Simulation summary

crystal & space group & case & lab value & theory & remark & result \\
\hline
Cu2Mg2Sc & P-1, #2 & - & - & MACE-MPA-0 (machine-learned potential) & doubtful: the cells may differ in a second way, such as a distortion that only some of them made, so their differences needn't come from the stated change & modulus of rigidity (Hill average) 27.26 GPa; Hill-averaged Young's modulus 70.81 GPa \\
In5P3As2 & C2, #5 & (100) surface plane, 18.8 Å film & In5P3As2 (alloy, F-43m): band gap = 0.93 eV (film, 4 K, photoluminescence) & HSE06 & - & computed smallest direct gap 1.342 eV \\
Ag6RbCsTeS3 & Cm, #8 & - & - & r2SCAN & - & reciprocal of the direction-averaged inverse hole effective mass 0.615 m₀; modulus of rigidity (Hill average) 6.47 GPa; Hill-averaged Young's modulus 16.64 GPa; mixing energy relative to CsRbAg6Te4 and CsRbAg6S4 in the C2/m structure 2.030 meV atom⁻¹; VRH Poisson's ratio 0.287; aggregate compressional wave velocity VP 2.145 km s⁻¹ \\
1T-SiTe2 & - & Na-on-Si substitution, 1 in 9 & - & HSE06 & - & density of states N(E) averaged over approximately EF ± 0.4 eV 0.336 states/eV per atom \\
Rb4PtAs2 & R-3m & (11-20) surface, 11.6 Å film & - & MS-B86bl & doubtful: it includes the strain energy of another functional's geometry & surface energy per unit area 0.21 J m⁻² \\
TbPtP & P-6m2 & (11-20) surface, 4.1 Å film & - & LDA+U & - & workfunction 4.13 eV \\
GaAl2Li3O6 & C2/m, #12 & - & - & PBEsol & - & bulk modulus K 144 GPa \\
Ag5F3Br2 & C2/m, #12 & (100) surface plane, 20.6 Å film & - & r2SCAN & - & E_vac − E_CBM 5.37 eV \\